DFT results

| compound | symmetry | case | expt. | functional | remark | result |
|---|---|---|---|---|---|---|
| Mg6ZnO7 | R-3m | +1.6% uniaxial strain along [0001], other dimensions held | - | DFT-PBE | - | mean nearest-neighbor separation 2.137 Å; shortest center-to-vertex distance in the Mg coordination polyhedron 2.122 Å; largest Mg–ligand distance in the first coordination shell 2.140 Å |
| Bi1 Ge1 Sb3 Se7 | No. 156 | - | - | PET-OMAD-S (machine-learned potential) | doubtful: it includes the strain energy of another functional's geometry | ΔEf -0.3 eV per atom |
| Al1 Ga1 In2 N4 | No. 156 | - | - | DFT-PBEsol | - | harmonic average of the effective mass of holes over crystal directions 0.272 m0 |
| ZrO2 (zirconium dioxide) | No. 137 | (001) in-plane biaxial strain of +1.5% | - | DFT-PBE | - | (001) out-of-plane strain -0.566 % |
| ordered Si2.5Ge0.5P4 | No. 6 | (010) in-plane biaxial strain of +1.5% | - | SevenNet-0 (machine-learned potential) | - | average volume per atom 22 A^3/atom |
| Ge1 Na2 S4 Sr1 | No. 121 | uniaxial strain ∥ [001]: +3% | unstrained Ge1 Na2 S4 Sr1 (trigonal, R3c): density = 2.998 g/cm³ (calculated from lattice parameters) | DFT-r2SCAN | - | length of lattice vector a 7.090 Å; c lattice constant 7.734 Å; ρ 2.857 g/cc; mean nearest-neighbor separation 2.455 Å; shortest center-to-vertex distance in the Ge coordination polyhedron 2.222 Å; largest Ge–ligand distance in the first coordination shell 2.222 Å |
| Cu1 In1 Sn1 | No. 156 | - | - | DFT-PBEsol | doubtful: it includes the strain energy of another functional's geometry | ΔEf 0.1 eV per atom |
| Al2PAs | P3m1 | -2% biaxial strain in the (0001) plane | - | DFT (LDA) | without LO-TO splitting | top zone-centre optical mode 475 1/cm |
| K3MnSn2O7 | C2/c | - | - | DFT-r2SCAN | - | magnetic moment 0.0 Bohr magnetons per atom |
| ordered CoGe0.5Si0.5 | No. 123 | at a pressure of 8 GPa | - | DFT-PBE | - | length of lattice vector a 2.724 Å; c lattice constant 6.040 Å; ρ 8.096 g/cc; mean nearest-neighbor separation 2.403 Å; mean distance between the cobalt site and the 14 closest atoms 2.610 Å |
| ordered ZnS0.5Se0.5 | No. 156 | P3m1 ordered phase, 12% dissimilar pairs | - | DFT-PBEsol | - | ρ 4.825 g/cc; mean nearest-neighbor separation 2.365 Å; length of lattice vector a 3.885 Å; c lattice constant 25.46 Å |
| Al2 Ca1 Hf1 O6 | No. 44 | uniaxial strain ∥ [100]: -1.2% | - | DFT-PBEsol | - | harmonic average of the effective mass of holes over crystal directions 1.099 m0; E(ε) − E(0) 1.421 meV/atom; uniaxial stress σ (positive in tension) -3.565 GPa |
| ordered Ge0.25Si0.75O2 | No. 5 | - | - | rigid-ion Morse (force field) | without LO-TO splitting | top zone-centre optical mode 1083 1/cm |
| BaMnSb2 | I4/mmm | +1% biaxial strain in the (001) plane | unstrained BaMnSb2 (I4/mmm): volume = 31.22 Å³/atom (diffraction) | MACE-MPA-0 (machine-learned potential) | - | average volume per atom 31 A^3/atom |
| Al1 B1 N2 | No. 8 | at a pressure of 12 GPa | - | rev-vdW-DF2 | - | average volume per atom 9 A^3/atom |
| Pb2ZrTiO6 (PZT 50/50) | No. 160 | (0001) in-plane biaxial strain of +1% | - | DFT-PBE | - | harmonic average of the effective mass of holes over crystal directions 0.713 m0; E(ε) − E(0) 2.280 meV/atom; avg. in-plane stress (+ = tension) 2.604 GPa |
| Co4 Ti1 W1 | No. 216 | - | - | DFT-PBEsol | - | length of lattice vector a 6.536 Å; ρ 11.12 g/cc; mean nearest-neighbor separation 2.440 Å |
| Cd1 Se1 Te1 Zn1 | No. 160 | +1.2% [1-100]/[0001] shear strain | - | Stillinger-Weber (force field) | - | E(ε) − E(0) 0.321 meV/atom; shearing stress 0.302 GPa |
| Al1 Ga1 N4 Sc2 | No. 8 | -4.5% biaxial strain in (001), no Poisson relaxation | - | DFT (LDA) | - | computed minimum direct band gap 1.463 eV |
| PdSTe | P3m1 | on the lattice of HfSTe | - | PBE+D3(BJ) | - | mean nearest-neighbor separation 2.524 Å; mean distance between the palladium site and the 3 closest atoms 2.468 Å |
| Au1 Cu1 In1 Zr2 | No. 65 | - | - | DFT-PBEsol | - | ρ 9.860 g/cc; mean nearest-neighbor separation 2.690 Å; length of lattice vector a 10.30 Å; b 10.52 Å; c lattice constant 3.469 Å; mean distance between the copper site and the 9 closest atoms 2.732 Å |
| PbO (lead monoxide) | - | 2D sheet, +1.5% in-plane biaxial strain | - | MACE-MPA-0 (machine-learned potential) | - | min. optical phonon freq. at Γ (imag. as negative) 72.32 1/cm |
| Hf1 O9 Pb3 Ti2 | No. 65 | at a pressure of 2 GPa | - | DFT (LDA) | - | length of lattice vector a 5.566 Å; b 16.69 Å; c lattice constant 3.962 Å; ρ 9.380 g/cc; mean nearest-neighbor separation 2.071 Å |
| double perovskite cesium silver antimony chloride | No. 225 | uniaxial strain ∥ [001]: -2% | unstrained Cs2AgSbCl6 (Fm-3m): volume = 30.32 Å³/atom (213 K, diffraction) | DFT-PBE | - | average volume per atom 32 A^3/atom |